| Formula | Symmetry | System | Functional | Remark | Result | experiment |
|---|---|---|---|---|---|---|
| indium nitride | #194 | - | PET-OMat-S (machine-learned potential) | - | Voigt–Reuss–Hill shear modulus 33.95 GPa; Young's modulus (Voigt–Reuss–Hill average) 94.45 GPa; energy difference ΔE with respect to the wurtzite phase 374.8 meV/atom; Poisson's ratio (Voigt–Reuss–Hill average) 0.391 | - |
| Al2 N7 Sc5 | #12 | (001) plane strained biaxially by -1% | revPBE | - | calculated band-gap energy 0.4 eV | - |
| ordered Sn0.5Si0.5C | #156 | uniaxial strain ∥ [1-100]: -3% | DFT-PBEsol | - | lattice parameter a 3.254 Å; cell length c 16.46 Å; theoretical density 5.531 g/cm3; mean nearest-neighbour (NN) spacing 1.952 Å; min. Sn–1NN distance 2.081 Å; first-shell Sn bond distance (max.) 2.196 Å | - |
| ordered Sc0.75In0.25N | #166 | - | DFT-PBEsol | - | conduction-band effective mass 0.42 mₑ | - |
| cubic barium zirconate | #221 | at p = 3 GPa | PET-OMat-S (machine-learned potential) | without LO-TO splitting | highest-frequency Γ mode without LO–TO splitting 490 cm^-1 | BaZrO3 (cubic perovskite, Pm-3m) at ambient pressure: highest zone-centre phonon 516 cm⁻¹ (single crystal, infrared reflectivity with Kramers-Kronig analysis) |
| HfVN2 | P4/mmm | - | PW91 | - | magnetic moment per atom 0.4 μB per atom | - |
| tungsten disilicide | #225 | - | DFT (r2SCAN) | - | theoretical density 7.950 g/cm3; mean nearest-neighbour (NN) spacing 2.534 Å; lattice parameter a 5.853 Å; d_min(W–any atom) 2.534 Å | WSi2 (C11b, I4/mmm): density 9870 kg/m³ |
| Pt1 Si4 Ti2 Zr1 | #6 | (001) plane strained biaxially by -1% | DFT-PBEsol | - | average volume per atom 15 Å³/atom | - |
| ordered Ba0.25Ca0.75O | #12 | (010) biaxial strain, ε∥ = -2.25%, ε⊥ = 0 | rigid-ion Morse (force field) | - | energy relative to the unstrained structure 11.05 meV/atom; avg. in-plane stress (+ = tension) -5.507 GPa | - |
| B1 lead sulfide | - | - | PW91 | - | calculated minimum direct energy gap 0.481 eV | smallest direct gap 0.41 eV (rocksalt, 300 K, direct) |
| O5 Ta1 V1 | #6 | - | PET-MAD-S 1.6 (machine-learned potential) | - | average volume per atom 13 Å³/atom | O5 Ta1 V1 (Pnma): volume 16.19 Å³/atom (diffraction) |
| NiCO3 | R-3c | spins alternating (10-10) planes | DFT-PBEsol | - | largest atomic spin magnetic moment 1.554 μ_B | NiCO3 (R-3c): ordered moment 1.9 μB (for Ni, at 4.5 K, by neutron diffraction, on a powder) |
| As7 Ge1 Zr4 | #6 | - | DFT (LDA) | - | N(E) within ~0.4 eV of EF 0.240 states/eV per atom | - |
| 1T-hafnium diselenide | #164 | - | PBE+D3(BJ) | - | lattice parameter a 3.717 Å; cell length c 6.087 Å; theoretical density 7.668 g/cm3; mean nearest-neighbour (NN) spacing 2.669 Å | a = 3.748, c = 6.159 Å (octahedral coordination), density 7.46 g/cm³ |
| Nb1 O6 Pb1 Sr2 | #123 | - | DFT (LDA) | - | formation energy per atom -2.7 eV per atom | - |
| Ti2RuFeO6 | R3 | - | LDA+U | - | largest atomic spin magnetic moment 3.605 μ_B | - |
| Hf2 Mo1 O8 Ti1 | #8 | - | DFT-PBEsol | - | theoretical density 6.514 g/cm3; mean nearest-neighbour (NN) spacing 1.926 Å; lattice parameter a 12.75 Å; cell parameter along the b axis 3.885 Å; cell length c 6.790 Å; β angle of the conventional unit cell 107.7 degrees | - |
| C5 Si4 Ti1 | #160 | - | DFT-PBEsol | - | formation energy per atom -0.2 eV per atom | - |
| Bi2 Ge1 S7 Sb2 | #156 | - | DFT (r2SCAN) | doubtful: it includes the strain energy of another functional's geometry | formation energy per atom -0.3 eV per atom | - |
| GePbCSn | Pmm2 | at 4.5 GPa | MS2 | - | N(E) within ~0.2 eV of EF 0.229 states/eV per atom | - |
| Cu2ZnSnSe4 | I-42m | -1.6% uniaxial strain along [100] | DFT-PBE | - | average volume per atom 24 Å³/atom | unstrained Cu2ZnSnSe4 (I-42m): volume 22.93 Å³/atom (diffraction) |
| rock-salt sodium iodide | - | (111) plane strained biaxially by +0.5% | TPSS | - | average volume per atom 35 Å³/atom | unstrained NaI (Fm-3m): volume 33.90 Å³/atom (diffraction) |
| Fe6 Ge6 Zr1 | #191 | (11-20) biaxial strain, ε∥ = +2.4%, ε⊥ = 0 | DFT (r2SCAN) | - | mean nearest-neighbour (NN) spacing 2.585 Å; min. Ge–1NN distance 2.551 Å; first-shell Ge bond distance (max.) 2.860 Å | - |
| ordered In0.75Ga0.25Se0.5S0.5 | #156 | - | HSE06@PBE | - | calculated minimum direct energy gap 1.258 eV | - |